First-principles data

DFT-HSE06 run on SrMg6AlIn (space group P4mm) finished: atomic volume = 25 Å^3/atom
SOGGA11 run on Sr6ZrO8 (space group #225) finished: atomic volume = 18 Å^3/atom
DFT-PBEsol run on Cd4BeSTe4 (space group Cm) finished: atomic volume = 30 Å^3/atom
DFT-r2SCAN run on orthorhombic CsPbBr3 (space group #62) finished: atomic volume = 38 Å^3/atom; vs experiment: volume = 39.83 Å³/atom (diffraction)